Calculated properties

Ag4Zn2Si2S5O3 (P1) by DFT (r2SCAN) -> formation enthalpy -0.99 eV atom⁻¹
AlGa5N6 (Cm, #8) by HSE06@PBE -> computed maximum gap around the Fermi energy 3.546 eV, computed occupied-unoccupied gap 3.546 eV
fluorite-type cobalt disilicide, neutral Co_{Si} center, 48-atom simulation cell by AM05 -> N(E) within ~0.4 eV of E_F 0.437 states/eV per atom, spin polarization near the Fermi level -1.95 %, total spin moment m_s of the cell 1.172 μ_B, maximum spin magnetic moment on a single atom 0.853 μ_B
Ag2Bi2Cl4STe (Amm2, #38) by DFT (LDA) (remark: doubtful: it includes the strain energy of another functional's geometry) -> formation enthalpy -0.67 eV atom⁻¹
MoSe4Te4W3 (Pm, #6), Cl_{Te} center (site 3 of 4), 1 in every 8 substituted by PET-OMAD-S (machine-learned potential) (remark: doubtful: it includes the strain energy of another functional's geometry) -> ΔE_sub -0.76 eV
ordered Ge0.2Si0.8 (Cm, #8), Ga_{Ge} center (site 1 of 2), 16.7% Ga-doped by DFT (r2SCAN) -> cell parameter a 12.87 Å, unit cell dimension b 3.867 Å, c-axis lattice parameter 9.491 Å, average distance from the dopant site to its 4 nearest neighbors 2.390 Å, lattice volume change on a per-atom basis 0.104 %
rutile-type silicon(IV) oxide, -3.6% biaxial strain in the (001) plane by PBE0@PBE -> computed maximum gap around the Fermi energy 8.573 eV, computed occupied-unoccupied gap 8.573 eV [experimental value: unstrained SiO2 (P42/mnm): optical gap 8.75 eV (single crystal, 290 K, optical absorption threshold)]
Bi2Sb2SeTe5, 2D form by DFT (PBE) -> electron affinity (EA) 4.51 eV
alpha-GeTe (R3m) by WC (remark: doubtful) -> computed bandgap energy 0.73 eV [experimental value: band gap 0.6 eV (distorted rock salt)]
AlN3Sc2 (Immm, #71) by revPBE -> computed bandgap energy 0.52 eV
ilmenite magnesium metastannate by DFT (LDA) -> average volume per atom 11.0 Å^3/atom
Mo2NbSe8W (Pmm2, #25) by RPBE -> N(E) within ~0.4 eV of E_F 0.276 states/eV per atom
platinum monosilicide (PtSi), (010) thin film, roughly 7 Å in thickness, outermost Pt sites occupied by Pd by DFT (PBE) -> mean nearest-neighbor separation 2.407 Å, vertical height h between the lowest and highest atoms 5.226 Å, nearest-neighbour separation between a substitutional atom and the host film 2.385 Å
B20 NiSi (P213), (110) surface, 9.5 Å film by DFT (r2SCAN) -> N(E) within ~0.2 eV of E_F 0.371 states/eV per atom
HfSSe, neutral V_{Hf} center (next to 1 S and 5 Se) in a sheet, 27-atom simulation cell by DFT (r2SCAN) (remark: doubtful) -> electron affinity (EA) 4.75 eV
MoB4 (Immm), neutral B vacancy, 40-atom cell, B-rich by revPBE (remark: doubtful: it includes the strain energy of another functional's geometry) -> ΔE_f 2.34 eV
Ga2SeS (P3m1) by HSE06@PBE -> computed maximum gap around the Fermi energy 1.882 eV, computed occupied-unoccupied gap 1.882 eV
WC-type tantalum monoarsenide, +1.5% biaxial strain in the (0001) plane by DFT (PBE) -> N(E) within ~0.4 eV of E_F 0.204 states/eV per atom
Ga3AlAs4 (P3m1), neutral As vacancy (site 1 of 4), 32-atom cell, from the pure elements by SevenNet-l3i5 (machine-learned potential) -> ΔE_f 3.30 eV
SSeW (R3m, #160), 2D form, 1-layer-thick film by PBE+D3(BJ) (remark: doubtful) -> IP 5.73 eV
rhombohedral indium(II) selenide, 2D form, 1-layer-thick film by DFT (LDA) -> IP 6.00 eV
ordered Zr0.25Ti0.75N (R-3m, #166), (11-20) face, 7.7 Å thin film by DFT (PBE) -> surface energy per unit area 2.55 J/m2
defect chalcopyrite Al2CdTe4 (I-4, #82) by PBE0 -> computed bandgap energy 2.98 eV
AsCdMg2P (P3m1, #156), Cu_{Cd} center, 1 in every 6 substituted by DFT (PBE) -> cell parameter a 4.192 Å, c-axis lattice parameter 6.848 Å, average distance from the dopant site to its 4 nearest neighbors 2.473 Å, lattice volume change on a per-atom basis -1.923 %
ordered W0.5Mo0.5O2 (P-6m2, #187), neutral Mo_{W} center, 24-atom simulation cell by PBE0@PBE -> computed maximum gap around the Fermi energy 1.880 eV, computed occupied-unoccupied gap 1.880 eV
sodium metaniobate (NaNbO3) (R3c, #161), (11-20) face, 11.0 Å thin film by HSE06@PBE -> IP 7.67 eV
BaSrCoMnO5 (Pmmm) by WC -> computed bandgap energy 0.00 eV
FeNi5Pt2 (P4/mmm, #123), Pd_{Ni} center (next to 8 Ni and 4 Pt), 20% Pd-doped by LAK -> N(E) within ~0.4 eV of E_F 0.728 states/eV per atom, spin polarization near the Fermi level -63.24 %, total spin moment m_s of the cell 7.569 μ_B, maximum spin magnetic moment on a single atom 3.312 μ_B
calcium pernitride (CaN2) (I4/mmm, #139), neutral H_{i} center, 24-atom cell, N-rich growth conditions by DFT (r2SCAN) -> ΔE_f 0.84 eV
Al2NbRu4Ti (R-3m, #166) by DFT (r2SCAN) (remark: doubtful: it includes the strain energy of another functional's geometry) -> formation enthalpy -0.80 eV atom⁻¹
AsB3PSb (P3m1, #156), (11-20) face, 6.8 Å thin film by PBE0@PBE -> electron affinity (EA) 4.10 eV
Mn2CuSn (Ama2), (100) surface, 6.4 Å film by DFT (LDA) -> N(E) within ~0.2 eV of E_F 0.817 states/eV per atom, spin polarization near the Fermi level -27.21 %, maximum spin magnetic moment on a single atom 3.758 μ_B